With PBE+D3(BJ), we obtain for tetragonal ordered Cd$_{0.25}$Hg$_{0.75}$Br$_2$ (P$\bar{4}$2m) a volume of 33.2 Å³/atom. Calculations on orthorhombic ordered W$_{0.5}$Mo$_{0.5}$ (Ama2) with PET-OMat-S (machine-learned potential) yield a volume of 16.2 Å³/atom. With PBEsol, we obtain for wurtzite CdSe (P6$_3$mc) a volume of 28.3 Å³/atom. As measured, it has a volume of 28.05 Å³/atom (diffraction). Calculations on monoclinic ordered K$_{0.5}$Li$_{0.5}$HO (C2) with PBEsol+D3(BJ) (remark: doubtful: it relaxed to a cell whose proportions differ from the given one's by over 8%) yield a volume of 11.3 Å³/atom.